G0W0 with spin-orbit coupling run on orthorhombic Ta3N5 finished: calculated energy gap = 2.2 eV
HSE06 run on InRuO4 (No. 14) finished: calculated energy gap = 1.8 eV
r2SCAN+rVV10 run on SiS3 (No. 8) finished: calculated energy gap = 2.6 eV
HSE06 with spin-orbit coupling run on Ra5Pb2Te4 (No. 166) finished: calculated energy gap = 0.3 eV
r²SCAN run on ScBO3 (P-1) finished: calculated energy gap = 4.5 eV
r²SCAN run on Mo2B2O9 (P21/c) finished: calculated energy gap = 2.4 eV
HSE06+D3 run on MnRuO3(SO4) (P-3) finished: calculated energy gap = 1.3 eV
r2SCAN+rVV10 run on InAlNbSe5 (P-1) finished: calculated energy gap = 0.0 eV
r²SCAN run on YGa3Ge (No. 12) finished: calculated energy gap = 0.0 eV
HSE06 run on Li6AlCl9 (No. 162) finished: calculated energy gap = 6.3 eV
HSE06 run on InPaO4 (No. 60) finished: calculated energy gap = 4.9 eV
HSE06 run on YMgZrN3 (No. 63) finished: calculated energy gap = 1.8 eV
r2SCAN+U run on ZnMoO3 (No. 167) finished: calculated energy gap = 0.4 eV
r²SCAN run on SiF4 (No. 60) finished: calculated energy gap = 8.9 eV
HSE06 run on SiAs (No. 227) finished: calculated energy gap = 2.2 eV [experiment: SiAs (C2/m): band gap 1.45 eV (powder, diffuse reflectance)]
r²SCAN run on Au4ZrO4 (Immm) finished: calculated energy gap = 0.9 eV